DFT results

| formula | symmetry | system | lab value | functional | result |
|---|---|---|---|---|---|
| ordered In₀.₇₅Ga₀.₂₅P | Amm2 | in the In₃GaAs₄ lattice | - | r²SCAN | mean distance to the nearest neighbour 2.548 Å; mean distance from the P site to its 4 nearest neighbours 2.600 Å |
| ilmenite-type ZnSnO3 | R-3 | +3% biaxial strain in the (0001) plane | unstrained ZnSnO3 (R-3): band gap 3.7 eV (powder, optical absorption) | DD-r2SCANH | theoretical smallest direct gap 3.988 eV |
| C₅Ge₉ | R3m | - | - | r²SCAN | energy of formation 0.5 eV per atom |
| CaZrBi2 | R-3m | -2.4% uniaxial strain along [1-100] | - | r²SCAN | density of states within about 0.2 eV of the Fermi level 0.226 states/eV per atom; mean Fermi velocity 5.673 10⁵ m/s; energy relative to the unstrained cell 3.323 meV/atom; uniaxial stress, positive in tension -1.459 GPa |